Calculated properties

Crystal & Space group & System & Theory & Remark & Result & expt. \\
\hline
FeY$_{2}$C$_{2}$ & #12 & neutral C monovacancy (next to 1 Fe), 30-atom simulation cell, with respect to the elemental phases & r2SCAN & doubtful & formation energy E$_{f}$ 1.27 eV & - \\
strontium metatantalate(010) surface & #12 & 3.9 Å slab & r2SCAN & - & calculated band gap 3.90 eV & bulk SrTa2O6 (Pnma): band gap 4.4 eV (powder, diffuse-reflection absorption spectroscopy) \\
TaSn$_{2}$TiS$_{8}$ & - & 2D sheet & r2SCAN & - & density of electronic states g(E) within roughly 0.4 eV on either side of the Fermi level 0.218 states/eV per atom & - \\
Mn$_{9}$SiGe$_{2}$ & #164 & - & r2SCAN & - & formation energy per atom -0.10 eV/atom & - \\
α-quartz GeO2 & P3121 & - & PBEsol+SOC & - & calculated widest band gap in the vicinity of the Fermi level 3.486 eV; calculated energy separation between the highest filled and lowest empty states 3.486 eV & band gap 6.6 eV (hexagonal, quartz type) \\
BaSrAu4 & P6/mmm & neutral Sr vacancy, 24-atom cell & rMS-RPBEl & - & density of electronic states g(E) within roughly 0.4 eV on either side of the Fermi level 0.274 states/eV per atom & - \\
V4C3 & R-3m & (10-11) surface, 10.0 Å film & r2SCAN & - & density of electronic states g(E) within roughly 0.2 eV on either side of the Fermi level 0.535 states/eV per atom & - \\
PtIrZr$_{2}$Si$_{2}$(100) surface & #31 & 3.9 Å slab & SCAN+rVV10 & doubtful: the average over energy may be far from the value at the Fermi level itself, and can even change the other way & density of electronic states g(E) within roughly 0.2 eV on either side of the Fermi level 0.787 states/eV per atom & - \\
InGa3Se4 & - & neutral In vacancy in a sheet, 32-atom cell & r2SCAN & - & calculated widest band gap in the vicinity of the Fermi level 1.571 eV; calculated energy separation between the highest filled and lowest empty states 0.020 eV & - \\
ZrSc$_{3}$ & #12 & Nb substituting for Sc (site 1 of 3), 1-in-24 replacement & PBEsol & - & density of electronic states g(E) within roughly 0.4 eV on either side of the Fermi level 1.437 states/eV per atom & - \\
Ba3AgAu3In2 & Cm & - & PET-MAD-S 1.6 (machine-learned potential) & - & modulus of rigidity (Hill average) 16.28 GPa; Hill-averaged Young's modulus 43.26 GPa; maximum phonon frequency at Γ (simulation cell) 140.0 cm^-1; formation energy referenced to the C2/m phases of Ba$_{3}$Au$_{4}$In$_{2}$ and Ba$_{3}$Ag$_{4}$In$_{2}$ -5.538 meV per atom; Voigt-Reuss-Hill Poisson ratio ν$_{VRH}$ 0.328; polycrystalline longitudinal elastic wave velocity v$_{l}$ 2.757 km s⁻¹ & - \\
Sn$_{2}$NbS$_{6}$ & - & neutral Nb monovacancy in a sheet, 36-atom supercell & SOGGA & - & density of electronic states g(E) within roughly 0.4 eV on either side of the Fermi level 0.476 states/eV per atom & - \\
MnMoV$_{2}$ & #216 & - & N12 & - & density of electronic states g(E) within roughly 0.2 eV on either side of the Fermi level 0.619 states/eV per atom; average electron speed at the Fermi level 4.462 10⁵ m/s & - \\
TiWSi$_{2}$C$_{4}$ & #156 & Sn substituting for Si (site 2 of 2), Sn doping level: 5.56% & PBEsol & doubtful: the cells may differ in a second way, such as a distortion that only some of them made, so their differences needn't come from the stated change & density of electronic states g(E) within roughly 0.4 eV on either side of the Fermi level 0.251 states/eV per atom & - \\
Ga$_{4}$Au$_{2}$Sc$_{3}$ & #12 & - & r2SCAN & - & lattice parameter a 10.12 Å; unit cell dimension b 4.374 Å; c lattice constant 8.155 Å; D$_{calc}$ 8.201 g/cm³; average nearest-neighbor distance 2.652 Å; β (conventional cell) 115.1 deg & - \\
aluminum diboride & #191 & Ir substituting for Al, 1-in-24 replacement & r²SCAN+SOC & - & density of electronic states g(E) within roughly 0.4 eV on either side of the Fermi level 0.133 states/eV per atom & - \\